{"formula": "Ti2CSn", "sg": "R-3m", "xc": "PBEsol", "calculated band gap [eV]": 0.0}
{"formula": "CaMg2Bi2", "sg": "P-3m1", "case": "+1.5% biaxial strain in the (0001) plane", "xc": "HSE06", "calculated band gap [eV]": 0.9}
{"formula": "cubic NbIrPb", "sg": "F-43m, No. 216", "xc": "evGW0@PBEsol", "calculated band gap [eV]": 1.0}
{"formula": "orthorhombic yttrium oxide fluoride (YOF)", "sg": "Pnma, No. 62", "xc": "HSE06", "calculated band gap [eV]": 7.4, "experimental value": "YOF (R-3m): band gap 7.2 eV (powder)"}
{"formula": "wurtzite-derived Mg2SbN3", "sg": "Cmc21, No. 36", "case": "-2.4% uniaxial strain parallel to [001]", "xc": "TASK", "calculated band gap [eV]": 2.7}
{"formula": "tetragonal Mg2CdZnTe4", "sg": "P-4m2, No. 115", "case": "(110) biaxial strain, ε = +3%", "xc": "HSE06", "calculated band gap [eV]": 2.2}
{"formula": "Ta3W2Ru", "sg": "P4/mmm", "xc": "PBEsol", "calculated band gap [eV]": 0.0}
{"formula": "zinc-blende GaSb", "sg": "F-43m", "case": "-3% biaxial strain in the (110) plane", "xc": "WC", "calculated band gap [eV]": 0.0, "experimental value": "unstrained GaSb (zinc blende, F-43m): band gap 0.81 eV (0 K, temperature-dependent photoluminescence)"}
{"formula": "trigonal Ca2Ag3", "sg": "P-3m1, No. 164", "xc": "r2SCAN+SOC", "calculated band gap [eV]": 0.0}
{"formula": "cubic Cu3In", "sg": "Pm-3m, No. 221", "case": "at the lattice parameters of Cu3Al", "xc": "MS2", "calculated band gap [eV]": 0.0}
{"formula": "Cu2CdSiSe4", "sg": "I-42m", "xc": "HSE06", "calculated band gap [eV]": 1.5}
{"formula": "ZrSc", "sg": "Pmma", "case": "1 + 1 superlattice", "xc": "TPSS", "calculated band gap [eV]": 0.0}
{"formula": "Lu2OSeF2", "sg": "R-3m", "case": "+2% biaxial strain in the (11-20) plane, other dimensions held", "xc": "PBEsol", "calculated band gap [eV]": 2.5}
{"formula": "tetragonal Y6AlSn", "sg": "P4/mmm, No. 123", "xc": "LDA", "calculated band gap [eV]": 0.0}
{"formula": "tetragonal CuGaAl", "sg": "I4mm, No. 107", "xc": "HSE06", "calculated band gap [eV]": 0.0}
{"formula": "hexagonal LiBeP", "sg": "P63/mmc, No. 194", "xc": "HSE06", "calculated band gap [eV]": 2.2}
{"formula": "Sr2CoZnO2Se2", "sg": "P3m1", "case": "-1% uniaxial strain along [11-20]", "xc": "HSE06", "remark": "not the ground state", "calculated band gap [eV]": 2.6}
{"formula": "Na2ZrO3", "sg": "Cmmm", "xc": "r²SCAN", "calculated band gap [eV]": 3.7}
{"formula": "trigonal SnSi5", "sg": "P3m1, No. 156", "case": "+3% biaxial strain parallel to (0001), zero out-of-plane strain", "xc": "HSE06", "calculated band gap [eV]": 0.8}
{"formula": "monoclinic Mo2WRu3Ni6", "sg": "C2/m, No. 12", "case": "(001) biaxial strain, ε = -3.6%", "xc": "WC", "calculated band gap [eV]": 0.0}
{"formula": "tetragonal Hf4SnPbAs6", "sg": "I-42m, No. 121", "case": "at the lattice parameters of Hf4PbGeAs6", "xc": "PBEsol", "calculated band gap [eV]": 0.0}
{"formula": "Y2In3Ga3N8", "sg": "P3m1", "case": "on the lattice of Sc2In3Ga3N8", "xc": "DSH", "calculated band gap [eV]": 2.2}
{"formula": "tetragonal SbSO", "sg": "I4/mmm, No. 139", "case": "+2% uniaxial strain parallel to [110]", "xc": "HSE06", "remark": "doubtful", "calculated band gap [eV]": 0.3}
{"formula": "δ-WN", "sg": "P-6m2", "case": "+1% biaxial strain in the (10-10) plane", "xc": "HSE06", "calculated band gap [eV]": 0.0}